- As1 Ga3 P1 Sb1 (P3m1), neutral As vacancy (V_As), 24-site supercell: PBE theoretical gap between filled and empty levels 0.000 eV
- Mg3CdO4 (C2/m), (010) surface, 4.6 Å film: PBE surface energy 1.8 J/m2
- Ge3 N8 Si3 (P-6), S substitutional on N (S_N) (next to 1 Ge and 2 Si), sublattice concentration 1/24: MACE-MPA-0 (machine-learned potential) substitution energy 2.5 eV
- As4 Se1 Ti4 Zn1 (I4/mmm), (001) surface, 7.6 Å thick film: rev-vdW-DF2 density of states within about 0.2 eV of the Fermi level 0.922 states/eV per atom
- Ge3Si (Imm2), neutral Si-on-Ge antisite (next to 2 Ge and 2 Si), 32-atom cell, Ge-rich: PBEsol (remark: doubtful) formation energy -0.1 eV
- Ni1 Pd1 Si2 (P21/m), (010) surface, 10.1 Å thick film: PBE (remark: doubtful: it includes the strain energy of another functional's geometry) surface energy 1.6 J/m2
- In4PAs2Sb (Cmmm): r²SCAN+SOC theoretical band gap 0.0 eV
- Mo1 Re1 S4 (Cm), atomically thin sheet, 3 monolayers: PBE density of states within about 0.2 eV of the Fermi level 0.451 states/eV per atom
- YNi2 (Fd-3m): PBE density of states within about 0.4 eV of the Fermi level 0.709 states/eV per atom
- Pt1 S1 Se1 (P3m1), neutral O at an interstitial site (O_i), 36-site supercell: r²SCAN+D3(BJ) density of states within about 0.4 eV of the Fermi level 0.108 states/eV per atom
- Sn2MoWO10 (Pm): r2SCAN density 5.060 g/cm³, mean distance to the nearest neighbour 1.840 Å, lattice constant a 5.444 Å, lattice constant b 3.421 Å, β of the conventional cell 90.64 °, mean distance from W to its 4 nearest neighbours 1.801 Å
- Sn2SeS3, sheet: PET-OMat-S (machine-learned potential) mean in-plane Young's modulus of the sheet 60.02 N/m
- MoReS2Te2 (Imm2), (110) surface, 10.2 Å film: PBE mean distance to the nearest neighbour 2.475 Å, distance between the film's outermost nuclei 9.395 Å, shortest distance between two atoms 2.290 Å
- epsilon-Cu3Sn (Pmmn): PBEsol lattice constant a 4.266 Å, lattice constant b 5.396 Å, lattice constant c 4.813 Å, density 9.274 g/cm³, mean distance to the nearest neighbour 2.599 Å, shortest distance between two atoms 2.567 Å [expt.: a = 4.32, b = 5.49, c = 4.74 Å (diffraction, on the paper's own axes), density 8.9 g/cm³ (orthorhombic Cu3Ti type)]
- S5 Se3 Sn4 (Pm): MACE-MPA-0+D3(BJ) (machine-learned potential) lowest optical phonon at the zone centre (negative if imaginary) 40.36 cm⁻¹
- Ce1 La1 Mg2 (Fm-3m): WC density of states within about 0.2 eV of the Fermi level 2.431 states/eV per atom, mean Fermi velocity 1.212 10⁵ m/s, spin polarisation near the Fermi level 55.81 %, largest spin moment on one atom 0.821 μB
- L10 NiFe (P4/mmm), (110) surface, 10.5 Å film: PBEsol density of states within about 0.2 eV of the Fermi level 0.863 states/eV per atom, spin polarisation near the Fermi level -59.45 %, largest spin moment on one atom 2.911 μB
- Al3As2Sb (I-4m2), neutral Al-on-Sb antisite, 30-atom cell, from the pure elements: r²SCAN+D4 (remark: doubtful: it includes the strain energy of another functional's geometry) formation energy 2.7 eV
- α-TiNBr (Pmmn), neutral H interstitial, 24-atom cell, from the pure elements: vdW-DF-cx (remark: doubtful: it includes the strain energy of another functional's geometry) formation energy 0.4 eV
- Pd (Fm-3m), (001) surface, 9.7 Å thick film: r²SCAN+SOC density of states within about 0.2 eV of the Fermi level 1.914 states/eV per atom
- rhombohedral CsGeCl3 (R3m), (11-20) surface, 7.7 Å film: HSE06@PBE theoretical smallest direct gap 4.120 eV
- Al1 Nb1 Ru2 (P4/mmm), (110) surface, 8.7 Å thick film: MS2 (remark: doubtful: it includes the strain energy of another functional's geometry) surface energy 2.5 J/m2
- Co1 Pd1 (R-3m), neutral Pd vacancy (V_Pd), 32-site supercell: PBE density of states within about 0.4 eV of the Fermi level 1.290 states/eV per atom, spin polarisation near the Fermi level -72.11 %, net spin moment of the cell 33.7 μB, largest spin moment on one atom 1.932 μB
- Hf1 Si2 Zr1 (Pmc21): PBEsol density of states within about 0.4 eV of the Fermi level 0.291 states/eV per atom